tetragonal KRu4O8 in I4/m, tetragonal by r2SCAN meta-GGA -> formation energy from the elements -1.26 eV/atom
tetragonal manganese(II) molybdate (MnMoO4) in I41/a, tetragonal by r2SCAN+U -> formation energy from the elements -2.03 eV/atom; vs experiment: MnMoO4 (C2/m): formation enthalpy = -284.8 kcal/mol, or -2.058 eV/atom (298 K, solution calorimetry)
triclinic CuZr3S6 in P1, triclinic by r2SCAN meta-GGA -> formation energy from the elements -1.58 eV/atom
YPS in Pnma by r2SCAN+rVV10 -> formation energy from the elements -1.84 eV/atom
tetragonal SrNiF5 in P42/mmc, tetragonal by r2SCAN+U -> formation energy from the elements -2.83 eV/atom
TlAgSnTe4 in I-4 by r2SCAN+rVV10 -> formation energy from the elements -0.15 eV/atom
monoclinic TlLuTeSe in P21/m, monoclinic by r2SCAN+rVV10 -> formation energy from the elements -1.36 eV/atom
hexagonal KCuSe in P63/mmc, hexagonal by r2SCAN meta-GGA -> formation energy from the elements -0.81 eV/atom
tetragonal Rb3RhO4 in I4/mmm, tetragonal by r2SCAN meta-GGA -> formation energy from the elements -1.17 eV/atom
rhombohedral dysprosium sesquisulfide (Dy2S3) in R-3c, rhombohedral by r2SCAN+rVV10 -> formation energy from the elements -2.40 eV/atom
tetragonal AuCdAl in P4/nmm, tetragonal by r2SCAN meta-GGA -> formation energy from the elements -0.32 eV/atom
trigonal dysprosium oxysulfide (Dy2O2S) in P-3m1, trigonal by r2SCAN+rVV10 -> formation energy from the elements -3.62 eV/atom; vs experiment: formation enthalpy = -1762 kJ/mol (powder, average of compiled experimental values)
tetragonal CaFeN2 in I-42d, tetragonal by r2SCAN meta-GGA -> formation energy from the elements -0.55 eV/atom
aragonite-type barium carbonate by r2SCAN meta-GGA -> formation energy from the elements -2.45 eV/atom; vs experiment: formation enthalpy = -1219 kJ/mol (witherite, 298 K)
Ti2FeRh in Fm-3m by r2SCAN meta-GGA -> formation energy from the elements -0.53 eV/atom
PbHSI in C2/m by optB86b-vdW -> formation energy from the elements -0.43 eV/atom